{"formula": "VCuAl", "sg": "P4/nmm", "xc": "r²SCAN", "unit cell dimension a [Å]": 3.068, "c lattice constant [Å]": 8.435, "theoretical density [g/cm3]": 5.918, "average nearest-neighbor distance [Å]": 2.508, "avg. distance from Al to its 14 NNs [Å]": 2.770}
{"formula": "LaPdGe2Si", "sg": "I4mm", "xc": "r²SCAN", "unit cell dimension a [Å]": 4.480, "c lattice constant [Å]": 9.750, "theoretical density [g/cm3]": 7.104, "average nearest-neighbor distance [Å]": 2.609, "avg. distance from Pd to its 5 NNs [Å]": 2.490}
{"formula": "perovskite KZnF3", "xc": "GGA-PBEsol", "unit cell dimension a [Å]": 4.047, "theoretical density [g/cm3]": 4.045, "average nearest-neighbor distance [Å]": 2.191, "avg. distance from Zn to its 6 NNs [Å]": 2.023, "expt.": "a = 4.056 Å (cubic perovskite), density = 4.02 g/cm³ (perovskite)"}
{"formula": "cubic SrNbO3", "xc": "r²SCAN", "unit cell dimension a [Å]": 4.038, "theoretical density [g/cm3]": 5.764, "average nearest-neighbor distance [Å]": 2.186, "avg. distance from Sr to its 12 NNs [Å]": 2.855, "expt.": "a = 4.02 Å (cubic perovskite)"}
{"formula": "Ti2Cr", "sg": "I4/mmm", "xc": "r²SCAN", "unit cell dimension a [Å]": 3.073, "c lattice constant [Å]": 9.608, "theoretical density [g/cm3]": 5.409, "average nearest-neighbor distance [Å]": 2.587, "avg. distance from Cr to its 8 NNs [Å]": 2.587}
{"formula": "Ga2TeSe", "case": "two-dimensional crystal, 2L, θ = 180°, Se atop Te", "xc": "r2SCAN+D3(BJ)", "unit cell dimension a [Å]": 3.913, "average nearest-neighbor distance [Å]": 2.496, "thickness d from the bottommost to the topmost atom [Å]": 13.81, "vertical separation of the two layer centers [Å]": 8.963}
{"formula": "TaOF2", "sg": "P4/mmm", "xc": "r²SCAN", "unit cell dimension a [Å]": 4.074, "c lattice constant [Å]": 3.857, "theoretical density [g/cm3]": 6.094, "average nearest-neighbor distance [Å]": 1.983, "avg. distance from Ta to its 6 NNs [Å]": 2.001}
{"formula": "ScTi3P2", "sg": "I4mm", "xc": "r²SCAN", "unit cell dimension a [Å]": 3.650, "c lattice constant [Å]": 14.06, "theoretical density [g/cm3]": 4.440, "average nearest-neighbor distance [Å]": 2.610, "avg. distance from Ti to its 5 NNs [Å]": 2.608}